Calculated properties

Within PET-OMAD-S (machine-learned potential), Y2Zn3Al in Cm is found to have a lowest zone-center optical phonon frequency (negative if imaginary) of 85.64 cm-1.

CuScTe2 in I-42d was studied in GGA-PBEsol, where its E_f equals -0.6 eV per atom.

Within optB86b-vdW, Nb4Ni in Fmmm (under 8 GPa pressure) is found to have a density of electronic states g(E) within roughly 0.2 eV on either side of the Fermi level of 0.944 states/eV per atom.

ScPdAg in Cmcm was studied in r²SCAN, where its lowest zone-center optical phonon frequency (negative if imaginary) equals 59.31 cm-1.

Within optB88-vdW, Li3Tl2Br5 in C2/m (biaxially strained by +1% in the (001) plane) is found to have a strain energy of 0.674 meV/atom and a mean in-plane stress σ_∥ (positive = tensile) of 0.377 GPa.

Au2AgAl in P4/mmm was studied in r²SCAN, where its in-plane ρλ product equals 9.465 10⁻¹⁶ Ω m² and its out-of-plane (c-axis) ρλ product equals 12.77 10⁻¹⁶ Ω m².

ordered Sn2.5Si0.5N4 in Pm was studied in r²SCAN, where its E_f equals 0.0 eV per atom.

Within PET-OMAD-S (machine-learned potential), RuGa2 in Fddd is found to have a mean atomic volume of 14 Å^3/atom.

Within HSE, HfPt2Au in P4/mmm (on the lattice of HfPt2Ni) is found to have a computed band-gap energy of 0.0 eV.

KInTe2 in I4/mcm was studied in PET-OMat-S (machine-learned potential), where its mean atomic volume equals 36 Å^3/atom. As measured, KInTe2 (I4/mcm) has a volume of 33.53 Å³/atom (diffraction).

W2TiMoTe8 in P-6m2 (+1.5% uniaxial deformation along [11-20], cell otherwise fixed) was studied in HISS (remark: doubtful), where its computed smallest valence-to-conduction band gap at the same k-point equals 1.036 eV.

Within PET-OMat-S (machine-learned potential), In4Ga3P3As4 in R3m (ε_[0001] = +3%, uniaxial) (remark: without LO-TO splitting) is found to have a highest Γ-point phonon frequency of 324 cm-1.

Within r2SCAN+SOC, La3Bi2Se in Immm is found to have a computed band-gap energy of 0.0 eV.

LiYAuIn in F-43m was studied in GGA-PBEsol, where its bulk modulus equals 84 GPa.

Within PET-MAD-S 1.6 (machine-learned potential), Cs2Mg2PAs in P4mm is found to have an E_f of -0.8 eV per atom.

Within HSE, MoZn2Ga in P4/mmm is found to have a lowest zone-center optical phonon frequency (negative if imaginary) of 153.6 cm-1.

caesium auride in Fm-3m was studied in r²SCAN, where its computed band-gap energy equals 2.4 eV. Experiment gives CsAu (Pm-3m) an optical gap of 2.5 eV (strong excitonic absorption threshold, weaker absorption at lower energies, optical absorption).

Within PET-OMat-S (machine-learned potential), ordered Ga0.5Al0.5N in P4/mmm (under 12 GPa pressure) is found to have a lowest zone-center optical phonon frequency (negative if imaginary) of 223.3 cm-1.

Within HSE, SrMgCu2Cd2 in P-3m1 is found to have a lowest zone-center optical phonon frequency (negative if imaginary) of 59.73 cm-1.

Within HSE, TaSi4GeC4 in Cm is found to have a density of electronic states g(E) within roughly 0.2 eV on either side of the Fermi level of 0.193 states/eV per atom.

Within r²SCAN, ZrZn2Ga in P4/mmm is found to have an E_f of -0.5 eV per atom.

CdHgSTe in Pmm2 was studied in PET-OMAD-S (machine-learned potential), where its lowest zone-center optical phonon frequency (negative if imaginary) equals 12.55 cm-1.

arsenopyrite-type iridium dinitride (ε_[100] = +1.5%, uniaxial) was studied in B3LYP+SOC, where its mean atomic volume equals 9 Å^3/atom.

BaCu2Ga2 in I4/mmm was studied in GGA-PBEsol, where its mean atomic volume equals 20 Å^3/atom.